Calculated properties

BF3 (boron trifluoride) (space group P63/m, no. 176) by HSE06+D3 → calculated least direct gap 10.65 eV, density 1.92 g/cm³, energy above competing phases 9 meV/atom [lab value: BF3 (phase not stated): density = 1.87 g/cm³ (143 K, solid, relative density)]
ilmenite-type magnesium metastannate (space group R-3, no. 148) by DFT (r2SCAN) → calculated least direct gap 3.74 eV
Ag4 As1 Cl1 Se4 (space group P4/n, no. 85) by hybrid DFT (HSE06) → calculated least direct gap 1.45 eV, calculated band gap with spin-orbit coupling 1.26 eV
Gd2Y2O4TeF2 (space group I4/mmm) by hybrid DFT (HSE06) → calculated least direct gap 2.44 eV
CsGa3Se5 (space group P21/c), no spin by r2SCAN+rVV10 → calculated least direct gap 2.46 eV
OsTe2 (osmium ditelluride) (space group Pa-3, no. 205) by hybrid DFT (HSE06) → calculated least direct gap 0.55 eV
Hg2MoO4 (space group P2/c) by r2SCAN+rVV10 → calculated least direct gap 2.50 eV
K4ZnO3 (space group Cc) by hybrid DFT (HSE06) → calculated least direct gap 2.92 eV
Be2 O5 Te1 (space group C2/c, no. 15) by hybrid DFT (HSE06) → calculated least direct gap 4.65 eV, calculated band gap with spin-orbit coupling 4.55 eV
zinc-blende germanium carbide (space group F-43m, no. 216) by hybrid DFT (HSE06) → calculated least direct gap 4.54 eV
KTlRe2O8 (space group P21) by hybrid DFT (HSE06) → calculated least direct gap 4.65 eV
Sm2O3 (space group Ia-3) by hybrid DFT (HSE06) (remark: 4f levels left out) → calculated least direct gap 5.30 eV [lab value: band gap = 5.0 eV (cubic)]
β-manganese selenide by hybrid DFT (HSE06) → calculated least direct gap 3.26 eV [lab value: MnSe (F-43m): band gap = 3.4 eV (film)]
Be2 Te3 Zn1 (space group P63mc, no. 186) by hybrid DFT (HSE06) → calculated least direct gap 3.15 eV
LaTaO4 (lanthanum tantalate) (space group P2/c, no. 13) by hybrid DFT (HSE06) → calculated least direct gap 5.69 eV
BiN (bismuth nitride) (space group P63mc, no. 186) by hybrid DFT (HSE06) → calculated least direct gap 1.02 eV
Cs1 O3 Sb1 (space group C2/m, no. 12) by PBE0 → calculated least direct gap 4.35 eV, density 5.65 g/cm³, energy above competing phases 52 meV/atom
Al4 Ba6 O15 Y2 (space group P2/c, no. 13) by hybrid DFT (HSE06) → calculated least direct gap 5.55 eV
PbICl (lead chloride iodide) (space group Pnma, no. 62) by hybrid DFT (HSE06) → calculated least direct gap 3.61 eV, calculated band gap with spin-orbit coupling 2.77 eV
Cr1 F1 K1 Mg1 O4 (space group Pna21, no. 33) by hybrid DFT (HSE06) → calculated least direct gap 4.22 eV
Bi1 Hf1 O6 Ti1 Tl1 (space group R3m, no. 160) by hybrid DFT (HSE06) → calculated least direct gap 3.06 eV, calculated band gap with spin-orbit coupling 2.78 eV
Be3 Ru1 (space group P21/c, no. 14) by DFT (r2SCAN) → calculated least direct gap 0.59 eV, calculated band gap with spin-orbit coupling 0.35 eV
Ge4 Mo1 N14 Th4 Ti1 (space group Cm, no. 8) by hybrid DFT (HSE06) → calculated least direct gap 3.30 eV, calculated band gap with spin-orbit coupling 3.29 eV, density 7.63 g/cm³, energy above competing phases 22 meV/atom
Nb1 Se4 Tl3 (space group I-43m, no. 217) by hybrid DFT (HSE06) → calculated least direct gap 2.61 eV